Simulation summary

monoclinic MoWO$_4$Cl$_4$ (Pm)
functional: LDA
remark: doubtful
electron effective mass: 0.68 m₀

BaMoBiO6 (P312)
functional: HSE06
remark: without LO-TO splitting
highest optical phonon frequency at Γ: 724 1/cm

orthorhombic TiV$_2$Co$_6$Sn$_3$ (Immm), at 16 GPa
functional: PET-OMat-S (machine-learned potential)
remark: without LO-TO splitting
highest optical phonon frequency at Γ: 296 1/cm

B4NP3 (P3m1)
functional: GFN1-xTB (tight binding)
elastic stiffness constant C$_{44}$: 120.8 GPa
Poisson's ratio (Voigt–Reuss–Hill average): 0.219
estimated Vickers hardness (empirical correlation): 20.26 GPa
longitudinal wave speed c$_L$ in a polycrystal: 11.21 km s⁻¹
speed of sound (shear waves, polycrystal): 6.722 km s⁻¹
θ$_D$^el: 1011 K

tetragonal BaMgO$_2$ (P4/nmm)
functional: PBEsol
remark: doubtful: the cell is unstable against strain in DFT
elastic stiffness constant C$_{11}$: 98.96 GPa
elastic stiffness constant C$_{12}$: 178.5 GPa
elastic stiffness constant C$_{13}$: 43.03 GPa
elastic stiffness constant C$_{33}$: 175.2 GPa
elastic stiffness constant C$_{44}$: 39.97 GPa

trigonal SrInP (P3m1)
functional: PBEsol
elastic stiffness constant C$_{13}$: 27.29 GPa
elastic stiffness constant C$_{33}$: 57.87 GPa
elastic stiffness constant C$_{44}$: 28.96 GPa
Poisson's ratio (Voigt–Reuss–Hill average): 0.246
longitudinal wave speed c$_L$ in a polycrystal: 4.050 km s⁻¹
speed of sound (shear waves, polycrystal): 2.352 km s⁻¹

CaF2 (Fm-3m), started as fluorite
functional: B3PW91
calculated energy gap: 9.72 eV
experimental value: band gap 11.6 eV

tetragonal B$_7$N$_5$P$_2$ (I$\bar{4}$m2)
functional: MACE-MPA-0 (machine-learned potential)
remark: doubtful: it relaxed to a cell whose proportions differ from the given one's by over 8%
E$_{form}$: -0.66 eV/atom

triclinic CuBiW$_2$O$_8$ (P1)
functional: r²SCAN
total (electronic + ionic) dielectric constant: 43.5

tetragonal LaOsSi$_3$ (I4mm), -3% biaxial strain in the (001) plane
functional: r²SCAN
strain perpendicular to the (001) plane: 2.114 %

tetragonal CuGaSnTe$_4$ (I$\bar{4}$), on the lattice of CuAlSnTe4
functional: LDA
density of states within about 0.2 eV of the Fermi energy: 0.069 states/eV per atom

cubic MgScCuSn (F$\bar{4}$3m), on the lattice of MgScPdSn
functional: PBEsol
remark: doubtful
density of states within about 0.2 eV of the Fermi energy: 0.380 states/eV per atom
mean magnitude of the group velocity on the Fermi surface: 4.557 10⁵ m/s

tetragonal CrNi$_2$Ag (P4/mmm)
functional: LDA
density of states within about 0.2 eV of the Fermi energy: 0.875 states/eV per atom
mean magnitude of the group velocity on the Fermi surface: 3.091 10⁵ m/s

tetragonal WPt$_2$Cu (P4/mmm), +0.75% biaxial strain in the (100) plane
functional: r²SCAN
lowest zone-center optical phonon frequency (negative if imaginary): 95.70 1/cm

monoclinic BiO$_2$ (C2/c), +3% uniaxial strain along [001]
functional: PET-MAD-S 1.6 (machine-learned potential)
energy difference ΔE with respect to the unstrained lattice: 3.855 meV atom⁻¹
σ$_{uniaxial}$ (tensile > 0): 2.720 GPa

tetragonal YOs$_2$P$_2$ (I4/mmm)
functional: HSE12s
remark: without LO-TO splitting
highest optical phonon frequency at Γ: 480 1/cm

GeSi11C2 (R3m)
functional: HSE06
density of states within about 0.4 eV of the Fermi energy: 0.036 states/eV per atom

AgSb3 (P4/mmm)
functional: HSE06
remark: doubtful: it relaxed to a cell whose proportions differ from the given one's by over 8%
density of states within about 0.2 eV of the Fermi energy: 0.340 states/eV per atom
mean magnitude of the group velocity on the Fermi surface: 11.56 10⁵ m/s

SnGeC (P3m1)
functional: r²SCAN
E$_{form}$: 1.08 eV/atom

Sn3PtS6Se2 (P3m1), +2.4% uniaxial strain along [11-20]
functional: PET-OMat-S+D3(BJ) (machine-learned potential)
energy difference ΔE with respect to the unstrained lattice: 4.167 meV atom⁻¹
σ$_{uniaxial}$ (tensile > 0): 2.478 GPa

cubic Nb$_2$CrMn (Fm$\bar{3}$m), -1% uniaxial strain along [001]
functional: r²SCAN
remark: without LO-TO splitting
highest optical phonon frequency at Γ: 274 1/cm

Sn5SSe3Te (R3m)
functional: SCAN0
remark: doubtful
calculated energy gap: 0.93 eV

monoclinic Li$_2$GeO$_3$ (Cc)
functional: PBEsol
E$_{form}$: -1.99 eV/atom

rhombohedral SrVF$_6$ (R$\bar{3}$m), +2% biaxial strain in the (11-20) plane, other dimensions held
functional: PBEsol
lowest zone-center optical phonon frequency (negative if imaginary): 40.68 1/cm

tetragonal LiBeP (P4/nmm), +0.75% uniaxial strain along [001]
functional: GW (G0W0@PBE)
calculated energy gap: 2.00 eV

cubic MgTe (F$\bar{4}$3m)
functional: DD-RSH-CAM
calculated energy gap: 3.75 eV
experimental value: band gap 3.5 eV (quoted in the Experimental column of Table 1)

rhombohedral CdIn$_2$SnO$_6$ (R3), +1.5% uniaxial strain along [1-100]
functional: r²SCAN
energy difference ΔE with respect to the unstrained lattice: 1.590 meV atom⁻¹
σ$_{uniaxial}$ (tensile > 0): 2.645 GPa

SrPdCu4 (P-6m2)
functional: r²SCAN
V/N: 16.2 A^3/atom

tetragonal PdNi$_2$Ga (P4/mmm)
functional: HSE06
remark: doubtful: it relaxed to a cell whose proportions differ from the given one's by over 8%
lowest zone-center optical phonon frequency (negative if imaginary): 112.6 1/cm

NbMo3 (Immm)
functional: AM05
calculated energy gap: 0.00 eV

1T-HfS$_2$ (P$\bar{3}$m1)
functional: r2SCAN+D3(BJ)
unit cell dimension a: 3.620 Å
c: 5.864 Å
volumetric mass density: 6.054 g/cc
average nearest-neighbour interatomic distance: 2.534 Å
Hf–neighbour distance averaged over the 6 closest atoms: 2.534 Å
experimental value: a = 3.635, c = 5.856 Å, density 6.03 g/cm³ (hexagonal, theoretical density)

monoclinic Mg$_4$BiAsN$_6$ (Cm)
functional: PET-OMat-S+D3(BJ) (machine-learned potential)
modulus of rigidity (Hill average): 60.39 GPa
aggregate Young's modulus Y (VRH): 155.0 GPa
Poisson's ratio (Voigt–Reuss–Hill average): 0.283
longitudinal wave speed c$_L$ in a polycrystal: 6.415 km s⁻¹
speed of sound (shear waves, polycrystal): 3.528 km s⁻¹
θ$_D$^el: 494.5 K